Computed values

## Fe3ZnN (Pm-3m)
MACE-MPA-0 (machine-learned potential) results
volume: 10.7 Å³/atom

## Ga5AlP6 (P3m1)
GFN1-xTB (tight binding) results
volume: 22.3 Å³/atom

## GaAs, +1.5% biaxial strain in the (001) plane
bond-order (force field) results
volume: 23.1 Å³/atom
measured: unstrained GaAs (F-43m): volume 22.59 Å³/atom (diffraction)

## In3B3P5As (P3m1), -2% uniaxial strain along [0001]
MACE-MPA-0 (machine-learned potential) results
volume: 18.9 Å³/atom